Computed values

| compound | symmetry | case | method | remark | result | measured |
|---|---|---|---|---|---|---|
| Pr3Re2O10 | C2/m, no. 12 | - | r2SCAN+rVV10 | 4f moments left out | magnetic moment 0.0 Bohr magnetons per atom | - |
| BiGa2S4 | P4/nnc | - | r2SCANh | - | calculated E_gap 3.4 eV | - |
| AgBiS2 | R-3m | - | HSE06 | - | calculated smallest valence-to-conduction band separation at the same k-point 1.84 eV; calculated E_gap with SO coupling 0.64 eV | AgBiS2 (phase not stated): band gap = 0.9 eV (reflectivity) |
| CaPt4Si2 | P42/mnm | - | r2SCAN | - | crystallographic density D_x 12.69 g/cm3; decomposition energy (negative if stable) 50 meV atom⁻¹; cohesive energy E_c 5.80 eV/atom; DOS at the Fermi level 0.43 per eV per atom | - |
| K3V5O14 | P31m | (11-21) surface | r2SCAN | perhaps lowered by a distortion | surface formation energy 0.5 J m⁻² | - |
| SrMg28CdZn2O32 | I4/mmm, no. 139 | - | r2SCANh | - | cell volume per atom 10 Å3/atom | - |
| Sr2NiH5 | I4mm, no. 107 | (100) face | r2SCAN+rVV10 | a learned potential puts a cut that couldn't be used 0.17 J/m² lower | electron affinity χ from a semilocal functional 2.73 eV; E_vac − E_VBM (semilocal DFT) 3.01 eV | - |
| Sr2LaGaO5 | Pna21, no. 33 | - | r2SCAN | - | crystallographic density D_x 5.69 g/cm3; decomposition energy (negative if stable) -7 meV atom⁻¹; cohesive energy E_c 5.72 eV/atom | - |
| Sm2Pd5Cu5 | Pmmm, no. 47 | (110) face | r2SCAN | - | surface formation energy 1.6 J m⁻² | - |
| RuTeSe | P213, no. 198 | - | HSE06 | - | calculated smallest valence-to-conduction band separation at the same k-point 1.33 eV | - |
| CaYIr4 | F-43m, no. 216 | - | r2SCAN | - | crystallographic density D_x 13.96 g/cm3; decomposition energy (negative if stable) -2 meV atom⁻¹; cohesive energy E_c 6.50 eV/atom; DOS at the Fermi level 0.89 per eV per atom | - |
| LaMgPdSi2 | P4/nmm, no. 129 | - | r2SCAN | - | cell volume per atom 20 Å3/atom | - |
| TiAl8C7 | R-3m | - | HSE06 | - | formation energy per atom -0.2 eV/atom | - |
| cubic spinel zinc gallate | - | - | DD-r2SCANH with spin-orbit coupling | - | offset of the lowest direct gap above the band gap computed with DD-r²SCANH 0.18 eV | - |
| ScCu5Ga7 | Imm2, no. 44 | - | r2SCAN | - | average formation energy E_f for a vacancy set 0.09 eV | - |
| Pd7Ag2 | P-31m, no. 162 | - | r2SCAN+rVV10 | the magnetic order is undecided | magnetic moment 0.1 Bohr magnetons per atom | - |
| Ga3AlN4 | Pm, no. 6 | - | the study of doping limits (r2SCAN, against HSE06's band edges) | - | n-type doping limit below the conduction band minimum -0.85 eV; E_F − E_V at the p-type doping limit 0.29 eV; minimum of the electron and hole doping limits -0.85 eV | - |
| Zn8TeSe7 | F-43m, no. 216 | - | r2SCAN+rVV10 | - | bulk modulus B_0 65 GPa | - |
| GdB2O4F | P21/c, no. 14 | - | r2SCAN | - | maximum atomic magnetic moment μ_max 6.84 Bohr magnetons; magnetisation μ_0M 0.00 T; min(E_non-FM) − E_FM -1 meV per magnetic atom | - |
| SrMg2(PO4)2 | P-3, no. 147 | (10-11) face | r2SCAN | - | surface formation energy 0.5 J m⁻² | - |
| TlAsSe3 | P21 | - | HSE06+D3 | - | magnetic moment 0.0 Bohr magnetons per atom | - |
| B2 PdCu | Pm-3m, no. 221 | - | r2SCAN | - | elastic shear modulus 50 GPa; modulus of elasticity in tension 137 GPa | - |
| In2SeS | Pmn21, no. 31 | neutral vacancy on the Se sublattice (V_Se) | r2SCAN+rVV10 | - | total magnetic moment change ΔM upon vacancy formation 0.00 Bohr magnetons | - |
| Cd2ZnSe3 | Imm2 | - | HSE06 | - | calculated E_gap 1.6 eV | Cd2ZnSe3 (alloy, P63mc): band gap = 1.99 eV (295 K, photoluminescence) |
| FeSi | Pm-3m | - | r2SCAN | - | bulk modulus B_0 273 GPa | bulk modulus = 225 GPa (powder, experimental equation of state to 67 GPa) |
| YCu9Ga2 | I41/amd | - | r2SCAN | - | cell volume per atom 14 Å3/atom | - |
| Mn3N | P6322 | - | r2SCAN+rVV10 | - | cell volume per atom 12 Å3/atom | - |
| BaCdPF | P4/nmm, no. 129 | carriers: holes | HSE06 without spin-orbit coupling, averaged at 300 K, over all directions | - | HSE06 mean hole effective mass without spin-orbit coupling 0.65 m0 | - |
| Ca3NiTi8F40 | P1, no. 1 | (011) face | PBEsol | may be polar | surface formation energy 0.2 J m⁻² | - |
| 8H-silicon carbide | - | (11-20) face | r2SCAN+rVV10 | - | electron affinity χ from a semilocal functional 4.08 eV; E_vac − E_VBM (semilocal DFT) 6.18 eV | SiC (4H, P63mc): electron affinity = 3.5 eV (300 K); SiC (phase not stated): ionisation energy = 6.5 eV (approximate value) |
| lizardite-1T (Mg3Si2O5(OH)4) | - | - | HSE06 | - | calculated E_gap 6.3 eV | - |
| CoV16Si7O56 | R-3, no. 148 | - | r2SCAN | - | magnetic moment 0.0 Bohr magnetons per atom | - |